Simulation summary

formula & symmetry & system & observed & method & compression modulus [GPa] \\
\hline
rock-salt MgS & Fm-3m & +1.5% shear strain between [110] and [001] & unstrained MgS (Fm-3m): bulk modulus = 78.9 GPa & PBEsol & 78 \\
IrCu & P4/mmm & - & - & PBEsol & 260 \\
ordered Ba$_{0.25}$Sr$_{0.75}$Te & Pm$\bar{3}$m & - & - & PET-OMAD-S (machine-learned potential) & 34 \\
B$_2$PSb & R3m & -3% uniaxial strain along [0001] & - & PBEsol & 141 \\
ordered Ta$_{0.5}$Nb$_{0.5}$C & P4/mmm & - & - & PET-OMAD-S (machine-learned potential) & 290 \\
zinc-blende ZnO & - & - & ZnO (wurtzite, P63mc): bulk modulus = 139 GPa & PBEsol & 147 \\
AlB2-type niobium diboride & P6/mmm & - & - & PET-OMAD-S (machine-learned potential) & 253 \\
ordered Ga$_{0.25}$Al$_{0.75}$N & I$\bar{4}$2m & -3% biaxial strain in the (100) plane & - & PBEsol & 222 \\
Ti & P6/mmm & - & bulk modulus = 107 GPa (equation of state from high pressure-temperature diffraction) & PBEsol & 120 \\
lanthanum monoiodide & P6$_3$/mmc & - & - & r²SCAN & 44 \\
wurtzite cadmium monoxide & - & - & CdO (halite, Fm-3m): bulk modulus = 148 GPa (static compression) & PET-OMAD-S (machine-learned potential) & 102 \\
wurtzite mercury(II) sulfide & P6$_3$mc & - & HgS (cinnabar): bulk modulus = 19.4 GPa (isothermal, powder XRD) & LDA & 67 \\
antifluorite dipotassium sulfide & - & - & - & PBEsol & 20 \\
Cu$_3$Ni & P$\bar{6}$m2 & - & - & PBEsol & 181 \\
hcp lutecium & - & at 1.5 GPa & Lu (hcp, P63/mmc) at ambient pressure: bulk modulus = 47.6 GPa & PBEsol & 56 \\
scheelite-type NaO$_4$Re & - & - & - & PBEsol & 29 \\